RuZn3 (I4/mmm): calculated and measured properties

Lattice constant a
- calculated, DFT (PBEsol): 3.72 Å
- calculated, DFT (r2SCAN): 3.744 Å
- experiment: 3.768 Å (293 K, diffraction)

Lattice constant c
- calculated, DFT (r2SCAN): 15.34 Å
- calculated, DFT (PBEsol): 15.33 Å
- experiment: 15.548 Å (293 K, diffraction)

Volume
- calculated, PET-OMat-S (machine-learned potential): 13.95 Å³/atom
- calculated, PET-MAD-S 1.6 (machine-learned potential): 13.38 Å³/atom
- calculated, DFT (r2SCAN): 13.51 Å³/atom
- calculated, DFT (PBEsol): 13.27 Å³/atom
- experiment: 13.80 Å³/atom (293 K, diffraction)